DFT results

Compound; Symmetry; System; experiment; Theory; Volume [Å³/atom]
fergusonite DyNbO₄; -; -; -; HSE06; 12
AgGeInTe₄Zn; #82; -; -; PBEsol; 32
AlLaSe₂; #8; -; -; PBEsol; 24
C5H5BrIN; P21/m; -; -; r2SCAN+D3(BJ)-ATM+SOC; 15
CSe₂; #136; at 0.5 GPa, started as P42/mnm; -; LDA; 25
AgCuMgSiS4; I-4; -; -; HSE06; 20
Hf₃Pt; #223; -; -; sX-LDA; 18
CdGaNi₄Ti₂; #123; -; -; HSE06; 13
Np₃Se₄; #220; -; volume = 24.56 Å³/atom (diffraction); MACE-MPA-0 (machine-learned potential); 23
Ag₄AuCuSn₄; #6; at 2 GPa; -; PET-OMat-S (machine-learned potential); 21
Mo₈Ta; #139; +1% biaxial strain in the (100) plane; -; SevenNet-0 (machine-learned potential); 16
S₄Se₆Sn₅; #12; -; -; rev-vdW-DF2; 25